With PET-OMat-S (machine-learned potential), we obtain for Cu2AgIr (space group P4/mmm) (at 10 GPa) a volume per atom of 13.2 A^3/atom.
Experimentally, ZnGeN2 (Pna21) has a volume of 11.40 Å³/atom (diffraction). With GGA-PBEsol, we obtain for ZnGeN2 (zinc germanium nitride) (space group R-3m) a volume per atom of 9.5 A^3/atom.